Cu3N (Pm-3m): theory against experiment

Density
- calculated, HSE06: 6.105 g/cm³
- calculated, PBEsol: 6.263 g/cm³
- calculated, r²SCANh: 6.23 g/cm³
- calculated, r2SCAN: 6.258 g/cm³
- measured: 6.12 g/cm³ (cubic, calculated density)
- measured: 5.84 g/cm³ (298 K)
- measured: 6.1 g/cm³ (anti-ReO3)

Bulk modulus
- calculated, HSE06: 117 GPa
- calculated, PBEsol+D3(BJ): 143.7 GPa
- calculated, PBEsol: 133.1 GPa
- calculated, r2SCAN: 129 GPa
- calculated, PET-OMat-S (machine-learned potential): 122.6 GPa
- calculated, LDA: 143.4 GPa
- measured: 114 GPa (powder, synchrotron X-ray diffraction in a diamond anvil cell)

Lattice constant a
- calculated, PBE: 3.827 Å
- calculated, rVV10: 3.852 Å
- calculated, r²SCAN+D3: 3.768 Å
- calculated, BLYP: 3.892 Å
- calculated, OFR2: 3.776 Å
- calculated, RPBE: 3.871 Å
- calculated, HSE06: 3.818 Å
- calculated, revTPSS: 3.779 Å
- calculated, r2SCAN: 3.788 Å
- calculated, vdW-DF2: 3.94 Å
- calculated, PBE+D3: 3.782 Å
- calculated, r²SCAN+D4: 3.774 Å
- calculated, PBE0: 3.819 Å
- calculated, PBEsol: 3.77 Å
- measured: 3.81 Å (D0_9)